DFT results

Formula & Space group & System & Functional & Remark & Result & measured \\
\hline
AsTaO$_4$ & Cmmm & - & DFT (PBE) & - & E$_{form}$ -1.92 eV per atom & - \\
Pb2ZrSnO6 & I4/m & - & DFT (PBE) & - & E$_{form}$ -1.88 eV per atom & - \\
cubic HfO$_2$ & Fm$\bar{3}$m & - & SCAN & - & harmonic mean of the directional hole effective masses 0.704 m0 & - \\
wurtzite ZnSe & P6$_3$mc & - & PBE0@PBE & - & calculated direct band gap 2.865 eV & band gap = 2.79 eV (wurtzite, 300 K, direct) \\
Co$_9$Al$_2$Ge & P$\bar{3}$m1 & - & DFT (PBE) & - & magnetization M 0.89 Bohr magnetons per atom & - \\
Au2CuSn3 & Cmc21 & -1% biaxial strain in the (001) plane & DFT (PBE) & - & D(E) averaged from about 0.4 eV below to about 0.4 eV above E$_F$ 0.370 states/eV per atom; avg. in-plane stress (+ = tension) -1.434 GPa & - \\
InGaAl2O6 & R3 & -3.6% biaxial strain in the (0001) plane, other dimensions held & HSE06@PBE & - & calculated energy band gap 5.30 eV & - \\
ZnFe2Se4 & Fd-3m & - & DFT (PBE) & not the ground state & calculated energy band gap 0.00 eV & - \\
ordered Hf$_{0.25}$Ti$_{0.75}$O$_2$ & C2/m & +1.5% uniaxial strain along [010] & DFT (PBEsol) & - & volume per atom 10.9 A^3/atom & - \\
MoTi$_2$N$_3$ & P$\bar{3}$m1 & on the lattice of HfTi2N3 & DFT (PBE) & - & D(E) averaged from about 0.2 eV below to about 0.2 eV above E$_F$ 0.600 states/eV per atom & - \\
α-cristobalite SiO$_2$ & P4$_1$2$_1$2 & +1.5% biaxial strain in the (001) plane & DFT (r2SCAN) & without LO-TO splitting & top zone-centre optical mode 1205 1/cm & unstrained SiO2 (P41212): highest zone-centre phonon = 1196 cm⁻¹ (powder, infrared spectroscopy) \\
TiVC$_2$ & R$\bar{3}$m & - & DFT (PBE) & - & volume per atom 9.6 A^3/atom & - \\
BiSbTe$_3$ & - & sheet & PBE+D3(BJ) & - & electron affinity 4.23 eV & - \\
ScSr$_2$TaO$_6$ & Pmm2 & - & DFT (PBEsol) & - & volumetric mass density 6.246 g cm⁻³; mean NN distance 2.120 Å; unit-cell parameter a 4.028 Å; cell parameter along the b axis 8.138 Å; lattice parameter c 4.032 Å; avg. NN distance at the Sr site (6 neighbors) 2.737 Å & - \\
NbW$_3$Ge$_2$Si$_6$ & Cm & - & DFT (PBEsol) & - & avg. NN distance at the Nb site (10 neighbors) 2.660 Å & - \\
NbSbCl & P3m1 & - & vdW-DF2 & - & volume per atom 25.5 A^3/atom & - \\
ferroelectric LiTaO3 & R3c & +1.2% biaxial strain in the (0001) plane & DFT (PBE) & doubtful & harmonic mean of the directional hole effective masses 2.132 m0 & - \\
beta-Cu$_2$HgI$_4$ & I$\bar{4}$2m & - & GFN1-xTB (tight binding) & - & electron effective mass m* 0.23 m0 & - \\
Ca$_2$BiNbO$_6$ & P4/mmm & - & MACE-MPA-0 (machine-learned potential) & without LO-TO splitting & top zone-centre optical mode 687 1/cm & - \\
Ta3NbC4 & Cmmm & - & MS2 & - & volume per atom 11.1 A^3/atom & - \\
LiCH$_3$O$_3$ & Pna2$_1$ & -1% biaxial strain in the (001) plane & MACE-MPA-0+D3(BJ) (machine-learned potential) & - & lowest zone-center optical phonon frequency (negative if imaginary) 42.75 1/cm & - \\
ordered Ba$_{0.5}$Sr$_{0.5}$TiO$_3$ & Fm$\bar{3}$m & - & DFT (LDA) & - & E$_{form}$ -3.54 eV per atom & - \\
HfGeO$_4$ & P$\bar{4}$m2 & on the lattice of HfSnO4 & HSE06@PBE & - & calculated energy band gap 1.45 eV & - \\
NiAgIn & P3m1 & - & DFT (PBEsol) & - & volume per atom 15.6 A^3/atom & - \\
ordered Sc$_{0.75}$Ga$_{0.25}$N & P4/mmm & - & DFT (PBEsol) & - & bulk modulus 211 GPa & - \\
SrHg & Pm$\bar{3}$m & - & LDA (VWN) & - & D(E) averaged from about 0.2 eV below to about 0.2 eV above E$_F$ 0.613 states/eV per atom; Fermi-surface average of v$_F$ 6.365 10⁵ m/s & - \\
CuAu-ordered In$_{0.5}$Ga$_{0.5}$Sb & - & - & MACE-MPA-0+D3(BJ) (machine-learned potential) & - & G$_H$ 20.64 GPa; polycrystalline Young's modulus (Hill) 54.34 GPa; structural energy difference relative to the P3m1 form -3.16 meV/atom; ν$_{VRH}$ 0.316; Vickers hardness (empirical model) 3.116 GPa; speed of sound (longitudinal, polycrystalline) 3.698 km s⁻¹ & - \\
CoNiSi & F$\bar{4}$3m & - & DFT (PBE) & - & magnetization M 0.46 Bohr magnetons per atom & - \\
ordered GaP$_{0.5}$As$_{0.5}$ & P3m1 & on the lattice of In2PAs & DFT (PBEsol) & without LO-TO splitting & top zone-centre optical mode 281 1/cm & - \\
WZrGe2 & P4/mmm & at 5 GPa & DFT (r2SCAN) & - & volumetric mass density 10.65 g cm⁻³; mean NN distance 2.716 Å; avg. NN distance at the W site (4 neighbors) 2.654 Å & - \\
LaIr$_3$GeSi & P$\bar{6}$m2 & - & DFT (PBEsol) & - & volume per atom 17.0 A^3/atom & - \\
CaMnF$_2$I$_2$ & R$\bar{3}$m & - & DFT (PBE) & - & volume per atom 34.1 A^3/atom & - \\